First-principles data

| Compound | Space group | Case | experiment | Method | Remark | Result |
|---|---|---|---|---|---|---|
| tribarium tungstate (Ba3WO6) | Fm-3m, cubic | - | - | PET-MAD-S 1.6 (machine-learned potential) | - | V/N 17.3 A^3/atom |
| Ga5Sc3N8 | P3m1 | - | - | PBE | - | single-crystal elastic constant C13 99.32 GPa; single-crystal elastic constant C33 246.6 GPa; single-crystal elastic constant C44 51.45 GPa; VRH Poisson's ratio 0.311; vL (polycrystal) 7.065 km s⁻¹; isotropic aggregate VS 3.701 km s⁻¹ |
| AlIn3NSb3 | Pmm2, orthorhombic | - | - | PET-OMAD-S (machine-learned potential) | - | lowest optical phonon frequency at Γ (imaginary shown as negative) 33.62 1/cm |
| TiNbCN | Cm, monoclinic | - | - | PBEsol | - | computed Eg 0.00 eV |
| CsCl-type LiAg | Pm-3m | - | - | r²SCAN | doubtful | avg. Fermi velocity vF 10.57 10⁵ m/s |
| SrCeCuO4 | I4mm | at 15 GPa | - | PBE | doubtful | average DOS within approximately ±0.2 eV of the Fermi level 0.487 states/eV per atom |
| aluminum chloride (AlCl3) | Pm-3m, cubic | - | - | PBE | - | computed lowest direct band-gap energy E_dir 1.358 eV |
| tantalum niobium carbide TaNbC2 | Pmm2, orthorhombic | with the lattice vectors of TaNbN2 | - | r²SCAN | - | average nearest-neighbor distance ⟨dNN⟩ 2.228 Å; avg. NN distance at the C site (6 neighbors) 2.230 Å |
| tantalum chromium vanadium nitride Ta2CrV2N5 | P3m1, trigonal | - | - | revPBE | - | average DOS within approximately ±0.2 eV of the Fermi level 0.242 states/eV per atom |
| Sc2Se2Te | - | atomically thin sheet, under an in-plane biaxial strain of -1.5% | - | HSE03 | - | computed lowest direct band-gap energy E_dir 1.713 eV |
| thorium platinum germanide ThPt2Ge2 | P4/nmm, tetragonal | +2% (001) biaxial strain | - | PBEsol | doubtful | strain energy per atom 7.181 meV/atom |
| hcp Ge | P63/mmc | - | - | MACE-MPA-0 (machine-learned potential) | - | relative energy E_rel (reference: Pm-3m structure) 107.1 meV/atom |
| Co3Pt2Cu3 | P-4m2 | +2.25% uniaxial strain along [001] | - | PBEsol | - | average Poisson strain -0.864 % |
| zirconium vanadium oxide ZrV3O8 | C2/m, monoclinic | uniaxially strained by -3% along [010] | - | PBE | - | V/N 10.7 A^3/atom |
| hafnium tetrachloride (HfCl4) | P2/c, monoclinic | - | density = 3.9 g/cm³, a = 6.327, b = 7.377, c = 6.2 Å (diffraction, on the paper's own axes) | PBE+D3(BJ) | - | density 3.899 g/cm3; length of lattice vector b 7.388 Å; c 6.175 Å; β angle of the conventional unit cell 108.5 deg; avg. NN distance at the Hf site (6 neighbors) 2.478 Å |
| Ga3AlSb3As | Cm, monoclinic | - | - | r²SCAN | doubtful: the gap is so narrow that the bands may be crossed or inverted | computed Eg 0.13 eV |